Be (P63/mmc): calculated and measured properties

### Band gap
| source | value | notes |
|---|---|---|
| HSE | 0.00 eV | calculated |
| SCAN+rVV10 | 0.00 eV | calculated |
| r²SCAN | 0.00 eV | calculated |
| PBE+D3 | 0.00 eV | calculated |
| r2SCAN+D3(BJ) | 0.00 eV | calculated |
| DFT-LDA | 0.00 eV | calculated |
| GGA-PBE | 0.00 eV | calculated |
| AM05 | 0.00 eV | calculated |
| rev-vdW-DF2 | 0.00 eV | calculated |
| GGA-PBEsol | 0.00 eV | calculated |
| RPBE | 0.00 eV | calculated |
| optB86b-vdW | 0.00 eV | calculated |
| rSCAN | 0.00 eV | calculated |
| WC | 0.00 eV | calculated |
| lab | 0 eV | a metal, no gap |

### Volume
| source | value | notes |
|---|---|---|
| r2SCAN+D4 | 7.85 Å³/atom | calculated |
| PET-OMAD-S (machine-learned potential) | 7.821 Å³/atom | calculated |
| LAK | 7.92 Å³/atom | calculated |
| AM05 | 7.88 Å³/atom | calculated |
| GGA-PBEsol | 7.854 Å³/atom | calculated |
| r²SCAN | 7.911 Å³/atom | calculated |
| revPBE | 8.08 Å³/atom | calculated |
| PBE0 | 7.87 Å³/atom | calculated |
| OFR2 | 7.96 Å³/atom | calculated |
| rev-vdW-DF2 | 7.87 Å³/atom | calculated |
| DFT-LDA | 7.628 Å³/atom | calculated |
| HSE | 7.88 Å³/atom | calculated |
| SCAN+rVV10 | 7.923 Å³/atom | calculated |
| CHGNet 0.3.0 (machine-learned potential) | 8.087 Å³/atom | calculated |
| lab | 8.11 Å³/atom | diffraction |
| lab | 8.11 Å³/atom | diffraction |

### Lattice constant a
| source | value | notes |
|---|---|---|
| vdW-DF-cx | 2.275 Å | calculated |
| r2SCANh | 2.265 Å | calculated |
| DFT-LDA | 2.228 Å | calculated |
| HSEsol | 2.259 Å | calculated |
| optB86b-vdW | 2.265 Å | calculated |
| SCAN | 2.269 Å | calculated |
| GGA-PBEsol | 2.257 Å | calculated |
| PBE0 | 2.264 Å | calculated |
| revPBE | 2.279 Å | calculated |
| r²SCAN | 2.265 Å | calculated |
| RPBE | 2.282 Å | calculated |
| optB88-vdW | 2.262 Å | calculated |
| GGA-PBE | 2.267 Å | calculated |
| HSE | 2.265 Å | calculated |
| lab | 2.27 Å | hexagonal |

### Debye temperature
| source | value | notes |
|---|---|---|
| PET-OMAD-S (machine-learned potential) | 1370 K | calculated |
| MACE-MPA-0 (machine-learned potential) | 1376 K | calculated |
| PET-OMat-S (machine-learned potential) | 1337 K | calculated |
| SevenNet-l3i5 (machine-learned potential) | 955.1 K | calculated |
| r2SCAN+D3(BJ) | 1552 K | calculated |
| GGA-PBE | 1483 K | calculated |
| GGA-PBEsol | 1487 K | calculated |
| r²SCAN | 1524 K | calculated |
| rev-vdW-DF2 | 1463 K | calculated |
| lab | 1481 K | calorimetric, limit T to 0 K |
| lab | 980 K | calorimetric, average over temperature range |